Simulation summary

Formula, Space group, System, experiment, Theory, Remark, Result
Li2TaNbO6, "R3, #146", -0.8% isotropic strain within the (0001) plane, -, PBEsol0, -, calculated smallest direct gap 5.764 eV
Sr2ZrTiO6, P4/mbm, -, -, r2SCAN, doubtful: it includes the strain energy of another functional's geometry, energy relative to the I4/m order 3.333 meV/atom
Cu3AgBr4, "P-43m, #215", -, -, LDA, -, calculated smallest direct gap 0.239 eV
HfZrNi2Al2, "P-62m, #189", -, -, WC, -, calculated band gap 0.00 eV
ordered CrP0.5As0.5, "P-6m2, #187", 6 GPa, -, PBE, -, change in volume -5.297 %
InGa2AlAs4, "P-4m2, #115", -2.4% axial strain in the [100] direction, -, PET-OMAD-S+D3(BJ) (machine-learned potential), -, volume 23.1 Å³ per atom
rutile germania, "P42/mnm, #136", -, volume = 9.20 Å³/atom (diffraction), LDA, -, volume 9.4 Å³ per atom
tetrataenite (NiFe), -, -, "NiFe (alloy, Fm-3m): ordered moment = 2.6 μB (for Fe, neutron diffuse scattering)", PBEsol, -, density of states within about 0.2 eV of the Fermi level 0.631 states/eV per atom; mean Fermi velocity 4.768 10⁵ m/s; spin polarisation near the Fermi level -49.94 %; largest spin moment on one atom 2.677 μB
TiNbCu2, Pmm2, -, -, RPBE, -, calculated band gap 0.00 eV
SnLa2TiO6, R-3, -, -, MACE-MPA-0 (machine-learned potential), -, volume 14.8 Å³ per atom
Mg2HgS2Se, P3m1, -, -, PBEsol, without LO-TO splitting, highest zone-center phonon frequency 332 cm⁻¹
Pb2FeNbO6, "P4/mmm, #123", -, "PbFe0.5Nb0.5O3 (alloy, rhombohedral perovskite, R3): ordered moment = 0.8 μB (polycrystal, for Fe, 77 K, neutron diffraction)", r²SCAN+rVV10, -, density of states within about 0.2 eV of the Fermi level 0.118 states/eV per atom; spin polarisation near the Fermi level -60.59 %; largest spin moment on one atom 4.067 μB
HfSnSeS3, -, "ultrathin sheet, +0.8% in-plane uniaxial strain perpendicular to the shortest lattice vector", -, PBE, -, ionization potential 6.48 eV
Ba2ZrTiO6, "P4mm, #99", -, "Ba2ZrTiO6 (alloy, Pm-3m): band gap = 3.3 eV (diffuse reflectance)", r2SCAN, -, calculated band gap 2.87 eV
ZrMoS3Te, P3m1, -, -, PBE+D3(BJ), -, volume 20.4 Å³ per atom
Hf2Zr2VN5, "R-3m, #166", -, -, rSCAN, -, volume 11.2 Å³ per atom
HfTi3Se5O3, "Pmm2, #25", 3 GPa, -, MACE-MPA-0 (machine-learned potential), -, volume 18.8 Å³ per atom
PbGe, "I-4m2, #119", -, -, LDA, -, formation energy 0.26 eV per atom
C14 ZrMn2, P63/mmc, spins ferromagnetic, -, vdW-DF-cx, -, density of states within about 0.4 eV of the Fermi level 1.301 states/eV per atom; spin polarisation near the Fermi level 12.12 %; largest spin moment on one atom 0.859 μB
InCuO, "Cmme, #67", -, -, PBE, doubtful: it relaxed to a cell whose proportions differ from the given one's by over 8%; without LO-TO splitting, highest zone-center phonon frequency 603 cm⁻¹
ordered Ge0.2Si0.8C, "Cm, #8", 12 GPa, -, PBE, -, lattice constant a 10.21 Å; lattice constant b 3.080 Å; lattice constant c 7.544 Å; density 3.941 g/cm³; mean distance to the nearest neighbour 1.871 Å; shortest distance from Si to its first shell of neighbours 1.856 Å
CdZn3O4, Cm, -, -, GLLB-SC, -, hole mass (harmonic mean over directions) 0.617 m_e
W3TiS6Se2, "Imm2, #44", -, -, GFN1-xTB (tight binding), -, volume 17.3 Å³ per atom
ordered Si0.125Ge0.875, "P3m1, #156", -, -, r2SCAN, -, volume 22.4 Å³ per atom
Mg3Mn4O7, "Immm, #71", -, -, PBEsol, -, longest distance from Mg to its first shell of neighbours 2.173 Å
rubidium hexafluoroarsenate (RbAsF6), "R-3, #148", -0.8% axial strain in the [0001] direction, -, PBE+D3, doubtful: this method may have relaxed the cell to another structure than the given one, "hole mass (harmonic mean over directions) 4.149 m_e; energy relative to the unstrained cell 0.109 meV/atom; uniaxial stress, positive in tension -0.285 GPa"
γ-GeTe, Pnma, -, -, rev-vdW-DF2, doubtful, mean distance to the nearest neighbour 2.872 Å; mean distance from the Te site to its 3 nearest neighbours 2.883 Å
antiperovskite Mn3ZnC, Pm-3m, -, "a = 3.924 Å (cubic, 298 K)", PBE, -, lattice constant a 3.869 Å; density 6.944 g/cm³; mean distance to the nearest neighbour 2.095 Å
YSb3Te6, "R3m, #160", -, -, PBE+D3(BJ), -, calculated band gap 0.31 eV
ordered Hf0.25Zr0.75C, "Pm-3m, #221", +2% axial strain in the [111] direction, -, SevenNet-0 (machine-learned potential), -, "energy relative to the unstrained cell 5.163 meV/atom; uniaxial stress, positive in tension 6.422 GPa"
C15 TaCo2, Fd-3m, -, -, PBE, -, net magnetic moment 0.22 μB per atom
hexagonal diamond Si, P63/mmc, -, "Si (Fd-3m): shear modulus = 64.1 GPa, Young's modulus = 169 GPa (single crystal, bulk crystal)", CHGNet 0.3.0 (machine-learned potential), -, shear modulus (Hill average) 46.85 GPa; Young's modulus (Hill average) 118.6 GPa; elastic constant C11 144.4 GPa; elastic constant C12 58.73 GPa; elastic constant C13 47.58 GPa; elastic constant C33 162.8 GPa